First-principles data

TPSS run on NbAg2 [P6/mmm] finished: formation enthalpy = 0.22 eV per atom
r2SCAN+rVV10 run on Cl6 Hf1 In2 [P-3m1, trigonal] finished: electron effective mass m* = 0.76 m_0
DFT-PBEsol run on Al1 As2 In5 P4 [P3m1, trigonal] (remark: doubtful: the gap is so narrow that the bands may be inverted) finished: orientationally averaged effective hole mass (harmonic average) = 0.086 m_0
PET-OMat-S (machine-learned potential) run on P1 Ru6 Zn5 [Immm, orthorhombic] finished: bulk modulus B_0 = 170 GPa
MACE-MPA-0 (machine-learned potential) run on Sr2As2O2Se3 [C2/m] finished: V/N = 23.0 Å³/atom
DFT-r2SCAN run on Co1 Ir2 Mo1 [Ama2, orthorhombic], +1% uniaxial strain along [100] finished: magnetic moment = 0.34 μB/atom
DFT-PBEsol run on Ga4 Pd3 Ru1 Sr2 [P-4m2, tetragonal] finished: DOS near E_F (about ±0.2 eV) = 0.443 states/eV per atom
DFT-r2SCAN run on Al4 As1 N1 P2 [Pm, monoclinic], on the lattice of Ga4NP2As finished: calculated minimum direct band gap = 0.221 eV
DFT-PBEsol run on KTaO3 [Pm-3m], +2% biaxial strain in the (110) plane, other dimensions held finished: E_strain = 14.09 meV per atom, mean in-plane stress σ_∥ (positive = tensile) = 8.747 GPa
DFT-PBEsol run on ZnSnN2 [R3m] (remark: without LO-TO splitting) finished: maximum zone-center phonon frequency (no LO-TO splitting) = 620 cm^-1
DFT-PBEsol run on Na2Li2HfS2O2 [C2/m] finished: formation enthalpy = -1.87 eV per atom
LAK run on Ge1 Mg1 S3 [Pnma, orthorhombic] (remark: doubtful) finished: electron effective mass m* = 0.52 m_0
DFT (LDA) run on ZrTi3Si3Ge [Pm] (remark: doubtful: it includes the strain energy of another functional's geometry) finished: formation enthalpy = -0.82 eV per atom
DFT-PBEsol run on Br2 Cl4 Cs1 Rb1 Rh1 [I-4m2, tetragonal] finished: calculated band gap = 0.00 eV
DFT-PBEsol run on Fe2 Mn1 Ni5 Pt2 [P4/mmm, tetragonal] finished: V/N = 11.9 Å³/atom
DFT-PBEsol run on ZrV6Mn2 [C2/m] finished: V/N = 13.2 Å³/atom
DSH run on Zn4SeTe2S [Cm], -0.8% uniaxial strain along [001] finished: calculated minimum direct band gap = 2.150 eV
DFT-PBEsol run on Cd1 Cu2 S3 Se1 Sn1 [Cc, monoclinic] finished: DOS near E_F (about ±0.4 eV) = 0.325 states/eV per atom, relative energy vs. the Cm ordering with 67% heteroatomic pairs = 69.42 meV per atom
DFT-r2SCAN run on Sn5SiC4 [Cm], at 8 GPa finished: lattice parameter a = 10.27 Å, cell parameter along the b axis = 3.422 Å, cell length c = 9.610 Å, crystallographic density D_x = 6.961 g/cc, avg. NN distance r_NN = 2.014 Å, shortest Si nearest-neighbour distance = 2.733 Å
SevenNet-l3i5 (machine-learned potential) run on Be2 Hg1 Se5 Zn2 [R3m, rhombohedral] finished: arithmetic mean of the Voigt and Reuss shear moduli = 22.31 GPa, VRH Young's modulus = 58.89 GPa, c11 = 80.68 GPa, c12 = 36.88 GPa, c13 = 34.98 GPa, c33 = 123.7 GPa
DFT-r2SCAN run on Ti4RhCu [Cmmm], on the lattice of Hf4RhCu finished: optical reflectivity at a wavelength of 589 nm = 61.91 %, 589 nm refractive index = 2.249, optical constant k at λ = 589 nm = 3.614, 193 nm refractive index = 0.972, optical constant k at λ = 193 nm = 1.671
DFT-r2SCAN run on Nb1 O6 Pb2 Sn1 [P4/mmm, tetragonal] finished: formation enthalpy = -1.88 eV per atom
DFT-r2SCAN run on Br2 Na1 O4 P3 [Amm2, orthorhombic] finished: formation enthalpy = -1.01 eV per atom
DFT-r2SCAN run on Mg2Hf2SbAs [Cmcm], +0.5% biaxial strain in the (001) plane finished: lattice parameter a = 6.021 Å, cell parameter along the b axis = 14.50 Å, cell length c = 5.975 Å, crystallographic density D_x = 7.670 g/cc, avg. NN distance r_NN = 2.835 Å, shortest Mg nearest-neighbour distance = 2.803 Å
DFT-r2SCAN run on strontium copper oxychloride [I4/mmm, tetragonal], +2% uniaxial strain along [110] finished: lattice parameter a = 3.996 Å, cell length c = 15.66 Å, crystallographic density D_x = 4.540 g/cc, avg. NN distance r_NN = 2.421 Å, shortest Cu nearest-neighbour distance = 1.998 Å, maximum first-shell Cu–neighbour separation r_max = 1.998 Å [expt.: unstrained Sr2CuO2Cl2 (I4/mmm): a = 3.97 Å]
DFT-PBEsol run on ordered PbMgSe0.5Te1.5 [P-4m2, tetragonal] finished: calculated band gap = 0.53 eV
DFT-r2SCAN run on Cl6 Cu1 Ni1 [R-3, rhombohedral] finished: formation enthalpy = -0.50 eV per atom
PET-MAD-S 1.6 (machine-learned potential) run on Al4 Pt2 Ti1 W1 [Pmm2, orthorhombic] finished: V/N = 15.2 Å³/atom
SCAN run on ordered HfSn0.5Si0.5O4 [Imm2, orthorhombic] finished: calculated minimum direct band gap = 3.227 eV
DFT-r2SCAN run on C1 Fe1 La1 N1 [P4/nmm, tetragonal], at 10 GPa finished: V/N = 11.6 Å³/atom
DFT-PBEsol run on Mn3 V1 [Pm-3m, cubic] (remark: without LO-TO splitting) finished: maximum zone-center phonon frequency (no LO-TO splitting) = 375 cm^-1
B3PW91 run on O8 Pb1 Sb2 Sn1 [C2/m, monoclinic] finished: calculated minimum direct band gap = 3.409 eV